InSbTe$_3$ [Cm], under an applied pressure of 0.5 GPa by PBE+D3 → calculated energy band gap 0.4 eV
Li$_2$NiHfS$_4$ [P2/m] by rSCAN (remark: doubtful: the gap is so narrow that the bands may be inverted) → hole effective mass (harmonic mean over directions) 1.417 mₑ
NiAg [Pm$\bar{3}$m] by TPSS → net spin moment 0.1 μB/atom
LaMnCu [Imma] by PBE (remark: not the ground state) → average volume per atom 19 Å^3/atom
strontium metaplumbate (SrPbO$_3$) [Pm$\bar{3}$m] by SevenNet-0 (machine-learned potential) → lowest zone-center optical phonon frequency (negative if imaginary) -113.2 cm^-1
h-boron nitride [P6$_3$/mmc], biaxially strained by -1.5% in the (0001) plane by PBE+rVV10L → calculated minimum direct band gap 3.852 eV; vs observed: BN (hexagonal (h-BN), P63/mmc): smallest direct gap 6.4 eV (film, 300 K, photocurrent spectroscopy)
PbCdSeTe [Pmm2] by HSE06@PBE → calculated energy band gap 1.0 eV
BaGeF6 [R-3m], +1.6% biaxial strain in the (0001) plane by WC → calculated energy band gap 5.3 eV
TiMoCN [P3m1] by PBE → average volume per atom 10 Å^3/atom
Y$_3$Pd$_4$ [R$\bar{3}$], under an applied pressure of 2 GPa by PBE → DOS near E$_F$ (about ±0.4 eV) 0.519 states/eV per atom
MoCoSi [F-43m] by r2SCAN → lowest zone-center optical phonon frequency (negative if imaginary) 263.1 cm^-1
Pb$_3$Zr$_2$TiO$_9$ [Pm], biaxially strained by +0.8% in the (010) plane by r2SCAN → E$_{strained}$ − E$_{unstrained}$ 0.950 meV atom⁻¹, avg. in-plane stress (+ = tension) 1.583 GPa
ordered Si$_{0.5}$Ge$_{0.375}$Sn$_{0.125}$ [Pm], biaxially strained by -1.5% in the (100) plane by HSEsol → calculated minimum direct band gap 0.473 eV
ZnMn$_2$Si$_2$ [Pmma] by PBE → average volume per atom 13 Å^3/atom
TaVN$_2$ [P4/mmm], under an applied pressure of 2.5 GPa by r2SCAN+rVV10 → DOS near E$_F$ (about ±0.2 eV) 0.694 states/eV per atom, mean carrier speed at the Fermi energy 4.902 10⁵ m/s
Ti$_2$WCoSi$_4$ [Pm] by PBEsol → DOS near E$_F$ (about ±0.2 eV) 0.530 states/eV per atom
MnCoPtNi$_9$ [P4mm] by MACE-MPA-0 (machine-learned potential) → average volume per atom 12 Å^3/atom
ScIn$_3$O$_6$ [Cm] by r2SCAN → E$_{form}$ -2.3 eV atom⁻¹
CdZnSeTe [R3m], uniaxial [1$\bar{1}$00] strain of +1.5% by PBEsol → average volume per atom 28 Å^3/atom
Li$_2$H [P$\bar{3}$m1] by LDA → DOS near E$_F$ (about ±0.2 eV) 0.203 states/eV per atom, mean carrier speed at the Fermi energy 6.093 10⁵ m/s
AuAg$_2$Sn [Pmm2] by PBEsol → lattice parameter a 3.014 Å, b 9.360 Å, cell parameter along the c axis 5.336 Å, mass density 11.73 g/cm3, avg. NN distance r$_{NN}$ 2.872 Å, d$_{min}$(Au–first shell) 2.833 Å
Sc2InP3 [P-6m2], at 5 GPa by r2SCAN+rVV10 → DOS near E$_F$ (about ±0.2 eV) 0.170 states/eV per atom
ordered AlAs$_{0.5}$Sb$_{0.5}$ [Pmn2$_1$], uniaxial [010] strain of -4.5% by PBEsol → lowest zone-center optical phonon frequency (negative if imaginary) 51.82 cm^-1
magnesium diiodide (MgI$_2$), isolated sheet by r2SCAN (remark: without LO-TO splitting) → highest optical phonon frequency at Γ 287 cm^-1
In$_2$GaAlO$_6$ [P$\bar{6}$m2], uniaxial [11$\bar{2}$0] strain of -1.5% by LDA → mean lateral strain ε$_{lat}$ 0.506 %
aluminum orthotantalate (AlTaO$_4$) [P$\bar{4}$m2] by LDA (remark: doubtful: it includes the strain energy of another functional's geometry) → E$_{form}$ -3.1 eV atom⁻¹
Hf4ZrN5 [I4/mmm], -2% biaxial strain in the (001) plane by PBEsol (remark: doubtful) → E$_{strained}$ − E$_{unstrained}$ 21.75 meV atom⁻¹
Co6GaAl [P4/mmm], at 1.5 GPa by PW91 → DOS near E$_F$ (about ±0.2 eV) 1.542 states/eV per atom, near-E$_F$ spin polarization -79.52 %, largest local magnetic moment (spin contribution) 1.362 μB
Ba$_2$LaSbO$_6$ [R$\bar{3}$] by PET-OMat-S (machine-learned potential) (remark: without LO-TO splitting) → highest optical phonon frequency at Γ 679 cm^-1
ordered MgCl$_{1.5}$Br$_{0.5}$ [P3m1] by PET-MAD-S 1.6+D3(BJ) (machine-learned potential) → bulk elastic modulus 25 GPa
MoAl3 [I4/mmm], -0.8% uniaxial strain along [110] by PBEsol → calculated energy band gap 0.0 eV; vs observed: unstrained MoAl3 (phase not stated): band gap 0 eV (metallic, no gap)
Bi$_7$AsSe$_4$ [P3m1] by revPBE+D3(BJ) → DOS near E$_F$ (about ±0.4 eV) 0.388 states/eV per atom